## Sc₇Cl₁₀ in C2/m, P-on-Cl substitution (P_Cl) (site 2 of 5), site fraction 1/20
AM05 results
density of states within about 0.4 eV of the Fermi level: 0.595 states/eV per atom

## Cd₃MgTe₄ (112̄0) surface in R3m, film thickness 4.6 Å
DFT (LDA) results
electron affinity: 3.26 eV

## GaInPSb in Pmm2, neutral P antisite on the Sb site (P_Sb), biaxially strained by -1.6% in the (001) plane (ordered-cell indices), supercell of 32 atoms
DFT-PBE results
mean outward shift of the defect site's first shell of neighbours: -0.206 Å
largest shift of a host atom: 0.212 Å

## vacancy-ordered double perovskite Rb2PdCl6 in Fm-3m
HSEsol results
calculated band gap: 2.32 eV

## WGe₂ (1 0 0) surface in I4/mmm, film thickness 14.9 Å
SevenNet-0 (machine-learned potential) results
surface energy: 1.08 J/m²

## Ti₅WC₆ (1 0 0) surface in C2/m, film thickness 12.8 Å
DFT-r2SCAN results
work function: 4.00 eV

## Sn₂SSe₃ in P2/m, Br-on-S substitution (Br_S), site fraction 1/4
PET-OMat-S+D3(BJ) (machine-learned potential) results
substitution energy: -0.49 eV

## NaNbO3 in R3c
DFT-PBEsol results
formation energy: -2.58 eV per atom
experiment: NaNbO3 (Pbcm): formation enthalpy = -1315.9 kJ/mol (298 K)

## monoclinic ZrO₂ in P2₁/c
PET-OMAD-S+D3(BJ) (machine-learned potential) results
volume: 11.3 Å³ per atom
experiment: volume = 11.88 Å³/atom (diffraction)

## CdI2-type NiTe₂
DFT-PBE results
remark: doubtful
formation energy: -0.22 eV per atom
experiment: formation enthalpy = -21 kcal/mol (298 K)

## ZnSiO₃ in R32, neutral O vacancy (V_O) (4-fold site), 40-atom cell, chemical potentials of the pure elements
DFT-PBEsol results
formation energy: 4.20 eV

## SnGa, slab cut parallel to the (100) plane, thickness ≈ 11 Å
PW91 results
density of states within about 0.2 eV of the Fermi level: 0.501 states/eV per atom

## tetragonal WSi2 in I4/mmm
DFT-PBEsol results
lattice constant a: 3.204 Å
lattice constant c: 7.817 Å
experiment: a = 3.212, c = 7.88 Å (tetragonal)

## Cs4PBr in R-3m, (11-20) surface, 15.6 Å film
DFT-r2SCAN results
calculated smallest direct gap: 0.218 eV

## ScGa in Pm-3m, (110) surface, 14.2 Å film
DFT-r2SCAN results
remark: doubtful: it includes the strain energy of another functional's geometry
surface energy: 1.22 J/m²

## Te₃Se₅ in Pm3̄m
DFT-PBEsol results
volume: 25.2 Å³ per atom

## In2AlP2As in P3m1, (11-20) surface, 8.3 Å film
r2SCAN+D3(BJ) results
electron affinity: 3.87 eV

## TiHfSi₄ (0 1 0) surface in Amm2, film thickness 7.2 Å
DFT-PBEsol results
mean distance to the nearest neighbour: 2.487 Å
distance between the film's outermost nuclei: 5.948 Å
shortest distance between two atoms: 2.376 Å

## Sn₂SiGeO₈ in Pmmm
DFT-r2SCAN results
volume: 10.4 Å³ per atom

## AlCuCo (1 1 0) surface in F4̄3m, film thickness 3.9 Å
EAM (force field) results
surface energy: 1.19 J/m²

## Al₂In₃BN₆ in P31m
DFT-PBE results
remark: doubtful
mean electronic relative permittivity: 7.388
long-wavelength refractive index (mean over directions): 2.718

## GeO₂ (0 0 1) surface in I4₁/amd, film thickness 9.1 Å
rigid-ion Morse (force field) results
surface energy: 1.64 J/m²

## VGaSb in P3112
PET-OMat-S (machine-learned potential) results
lowest optical phonon at the zone centre (negative if imaginary): 85.66 cm⁻¹

## PtZrGe₂ in Pmn2₁
r2SCAN+SOC results
remark: doubtful: it includes the strain energy of another functional's geometry
formation energy: -0.57 eV per atom